Computed values

MoSi2-type Au2Al (I4/mmm), +3% biaxial strain in the (110) plane by r2SCAN+SOC (remark: doubtful) -> elastic strain energy 13.28 meV atom⁻¹
Sr₂SCl₂ (R-3m, no. 166) by vdW-DF-cx -> volume per atom 30 Å³ per atom
Ge₅Si (P3m1, no. 156), +1.6% uniaxial strain along [0001] by Tersoff (force field) -> volume per atom 22 Å³ per atom
Sr₂H₄SeS₃ (Cm, no. 8), -1% uniaxial strain along [001] by r2SCAN+D3(BJ) -> lowest optical-branch frequency at the BZ center (negative for an imaginary mode) 24.13 cm⁻¹
BaSr₂O₃ (Cmcm, no. 63) by LDA (remark: doubtful) -> directionally averaged hole effective mass (harmonic mean) 0.770 m_e
L21 MnFe2Ga (Fm-3m) by MS-B86bl (remark: not the ground state) -> net magnetization 1.4 μB/atom
Nb2Ta (C2/m) by r²SCAN -> volume per atom 18 Å³ per atom
ZrTi₂Co₆Ge₃ (Immm, no. 71) by PBEsol -> bulk modulus B 200 GPa
CrNbWN₃ (P3m1, no. 156) by r2SCAN+rVV10 (remark: not the ground state; doubtful) -> density of states within about 0.2 eV of the Fermi energy 0.607 states/eV per atom
GaAlNP (P3m1, no. 156) by PET-OMAD-S (machine-learned potential) (remark: without LO-TO splitting) -> highest optical phonon frequency at Γ 704 cm⁻¹
Ca3ZnAl3Ga2 (P-62m), on the lattice of Ca3ZnAl3Sn2 by PBEsol -> e-ph resistivity at 300 K (I ∥ ab) 53.60 uOhm cm, phonon-limited resistivity along the c axis at 300 K 30.70 uOhm cm, λep 0.433, conduction-electron mean free path at 300 K 5.084 nm
K2NaBi (F-43m) by PET-OMat-S (machine-learned potential) -> lowest optical-branch frequency at the BZ center (negative for an imaginary mode) 61.82 cm⁻¹
CdSiN2 (I-42d), -1.2% biaxial strain in the (001) plane by r²SCAN -> lowest optical-branch frequency at the BZ center (negative for an imaginary mode) 129.4 cm⁻¹, mean high-frequency relative permittivity 5.312, n_avg (long-wavelength limit, mean over directions) 2.305, birefringence (ne − no) -0.062
Mg2Sc2Cu (I4/mmm), -1% uniaxial strain along [100] by PBEsol -> lowest optical-branch frequency at the BZ center (negative for an imaginary mode) 123.9 cm⁻¹
AgNi2VS4 (P-42m), +1.2% uniaxial strain along [110] by HSE06 -> largest local magnetic moment (spin contribution) 0.964 μ_B, elastic strain energy 0.375 meV atom⁻¹, stress along the uniaxial loading direction (positive for tension) 0.454 GPa
Ca2ICl3 (Cm) by r2SCAN+rVV10 -> cell length a 25.15 Å, lattice parameter b 4.191 Å, length of lattice vector c 7.215 Å, ρ_calc 2.751 g/cm3, average nearest-neighbor distance 2.798 Å, cell angle beta (conventional cell) 95.77 °
Ta₂NbWRu₂ (Cmmm, no. 65), +1.5% uniaxial strain along [001] by r²SCAN -> density of states within about 0.2 eV of the Fermi energy 0.625 states/eV per atom, elastic strain energy 2.808 meV atom⁻¹, stress along the uniaxial loading direction (positive for tension) 3.636 GPa
Ag₂TiS₃ (Cmc2₁, no. 36) by r²SCAN (remark: without LO-TO splitting) -> highest optical phonon frequency at Γ 438 cm⁻¹
Cs2AuScH6 (Cm) by r²SCAN -> lowest optical-branch frequency at the BZ center (negative for an imaginary mode) 36.26 cm⁻¹, mean high-frequency relative permittivity 3.193, n_avg (long-wavelength limit, mean over directions) 1.787
ZrW₂O₈ (P-3m1, no. 164) by HSE06+D3 -> volume per atom 17 Å³ per atom; vs experimental value: ZrW2O8 (P213): volume 17.44 Å³/atom (diffraction)
Cd₂GeSiAs₄ (I-42m, no. 121) by r²SCAN -> heat of formation -0.1 eV/atom
Sr4SnSe5 (R-3m) by PBEsol0 -> bulk modulus B 49 GPa
TaNi2Cu (I4/mmm) by PBEsol -> density of states within about 0.2 eV of the Fermi energy 0.828 states/eV per atom, average vF 1.751 10⁵ m/s, Voigt–Reuss–Hill shear modulus 77.74 GPa, Hill-averaged Young's modulus 209.4 GPa, elastic stiffness coefficient c11 280.0 GPa, elastic stiffness coefficient c12 205.5 GPa
Sc₃Zn₂Ga (P-3m1, no. 164) by HSEsol+SOC -> bulk modulus B 87 GPa
Ca₂Co₃Au (R-3m, no. 166) by AM05 -> density of states within about 0.2 eV of the Fermi energy 0.856 states/eV per atom, spin polarisation of the electronic states near the Fermi level -57.60 %, largest local magnetic moment (spin contribution) 1.363 μ_B
Y₂SSe₂ (Immm, no. 71) by PET-MAD-S 1.6+D3(BJ) (machine-learned potential) (remark: without LO-TO splitting) -> highest optical phonon frequency at Γ 272 cm⁻¹
CH₅NO₂ (Pc, no. 7), at 1 GPa by r2SCAN+D3(BJ) -> d_max from C to its first coordination shell 1.106 Å, relative volume change -5.224 %
Sc₂O (P6₃mc, no. 186) by LDA (VWN) -> density of states within about 0.2 eV of the Fermi energy 0.900 states/eV per atom
ZrPdAuAl (Imm2, no. 44) by r2SCAN+SOC -> density of states within about 0.4 eV of the Fermi energy 0.432 states/eV per atom
TiGe₃O₈ (P2/m, no. 10) by r²SCAN -> volume per atom 10 Å³ per atom
Fe₂CoGe (P4/mmm, no. 123), on the lattice of Fe2SiGe by HSE06 -> net magnetization 1.9 μB/atom; vs experimental value: unstrained Fe2CoGe (F-43m): saturation moment per atom 1.25 μB (polycrystal, 5 K, SQUID magnetometry at 5 T)
BaPdTe (F-43m, no. 216) by r2SCAN-L -> directionally averaged hole effective mass (harmonic mean) 0.271 m_e